Calculated properties

Calculations on tetragonal CsGeBrI2 in P4/mmm, No. 123 with HSE06@PBE yield a theoretical band gap of 0.85 eV.

Calculations on trigonal MgGeN2 in P3m1, No. 156 (+1% (0001) biaxial strain) with GW (G0W0@PBE) yield a theoretical band gap of 1.12 eV. Experiment gives MgGeN2 (Pna21) a band gap of 4.28 eV (film, optical transmittance).

With GGA-PBE, we obtain for SrAl2HfO6 in Imm2 (-4.5% uniaxial strain along [100]) a theoretical band gap of 4.11 eV.

With DFT-LDA, we obtain for trigonal Ge2As2Te5 in P-3m1, No. 164 (P-3m1-type order, 0% pairs of dissimilar atoms) a theoretical band gap of 0.00 eV.

With HSEsol, we obtain for InGa2P3 in P3m1 a theoretical band gap of 1.83 eV.

Calculations on cubic GeC in Fm-3m, No. 225 (in the SiC lattice) with DFT-LDA yield a theoretical band gap of 0.00 eV.

Calculations on Sr2BiNbO6 in P4/mmm with GGA-PBEsol yield a theoretical band gap of 0.00 eV.

Calculations on Cs2TaNbO6 in Fm-3m with GGA-PBEsol yield a theoretical band gap of 1.52 eV.

Calculations on a 2D sheet of BN with PBE0@PBE yield a theoretical band gap of 6.34 eV.

With GGA-PBE, we obtain for a 2D sheet of NbMoSe4 (ε_biax = +0.75% in plane) a theoretical band gap of 0.00 eV.

With HSE06@PBE, we obtain for tetragonal K2Na2OBr2 in I4/mmm, No. 139 a theoretical band gap of 2.70 eV.

Calculations on tetragonal SnSi3 in P-4m2, No. 115 (+2% (110) biaxial strain) with GW (G0W0@PBE) yield a theoretical band gap of 0.41 eV.

Calculations on monoclinic HfTiO4 in Pc, No. 7 (uniaxial strain ∥ [001]: +1.5%) with rev-vdW-DF2 yield a theoretical band gap of 3.13 eV. Experiment gives HfTiO4 (orthorhombic, Pbcn) an optical gap of 3.42 eV (film, annealed, indirect allowed transition, XPS Hf:Ti 0.38:0.62, optical absorption).

Calculations on hexagonal InGaSe3 in P6_3/mmc, No. 194 with WC yield a theoretical band gap of 0.00 eV.

Calculations on rhombohedral InS in R3m, No. 160 (in the InSe lattice) with r²SCAN+rVV10 yield a theoretical band gap of 0.84 eV. In experiments on unstrained InS (Pnnm), the band gap is 1.9 eV (single crystal, 300 K, optical measurements).

Calculations on a sheet of Mo2S3Se (+0.75% uniaxial strain along a shortest lattice vector) with GFN1-xTB (tight binding) yield a theoretical band gap of 1.21 eV.

With DFT-LDA, we obtain for orthorhombic Li2GeO3 in Cmc2_1, No. 36 a theoretical band gap of 3.66 eV. Experimentally, it has an optical gap of 6.0 eV.

With GGA-PBEsol, we obtain for cubic Cs2PbGeI6 in Fm-3m, No. 225 (+1% (001) biaxial strain) a theoretical band gap of 0.78 eV.

With DFT-LDA, we obtain for tetragonal PtMnSb in I-4m2, No. 119 (remark: not the ground state) a theoretical band gap of 0.00 eV.

With DFT-LDA, we obtain for trigonal TaWC in P3m1, No. 156 a theoretical band gap of 0.00 eV.

With GGA-PBE, we obtain for Pb3ZnSe4 in R-3m a theoretical band gap of 0.21 eV.

Calculations on monoclinic W3MoTe8 in Pm, No. 6 with HSEsol yield a theoretical band gap of 0.00 eV.

Calculations on orthorhombic SnGeO2 in Cmc2_1, No. 36 (under 1 GPa) with HSE06 hybrid DFT yield a theoretical band gap of 2.12 eV.

With HSE06@PBE, we obtain for orthorhombic InAl3Sb4 in Amm2, No. 38 (uniaxial strain ∥ [001]: +1%) a theoretical band gap of 1.30 eV.

Calculations on monoclinic Zn2As2O7 in C2/m, No. 12 with HSE06@PBE yield a theoretical band gap of 3.68 eV.

Calculations on fluorite CdF2 (in the CaF2 lattice) with HSE06@PBE yield a theoretical band gap of 5.05 eV. As measured, unstrained CdF2 (cubic fluorite, Fm-3m) has a band gap of 8.0 eV.

With HSE06 hybrid DFT, we obtain for tetragonal Sr2TiSnO6 in P4/mmm, No. 123 a theoretical band gap of 4.48 eV.

With r²SCAN+rVV10, we obtain for orthorhombic Nb4ZrN5 in Immm, No. 71 (in the Hf4ZrN5 lattice) a theoretical band gap of 0.00 eV.

Calculations on triclinic MgCd2HgS4 in P1, No. 1 (P1-type order, 56% pairs of dissimilar atoms) with HSE06@PBE yield a theoretical band gap of 2.10 eV.

Calculations on monoclinic La4LiGaO8 in C2/m, No. 12 with GGA-PBEsol yield a theoretical band gap of 2.64 eV.

With PBE0, we obtain for phenacite-type Ge3N4 (starting from the P63/m structure) a theoretical band gap of 3.98 eV.

With HSE06 hybrid DFT, we obtain for BaCaZr2O6 in Amm2 a theoretical band gap of 4.96 eV.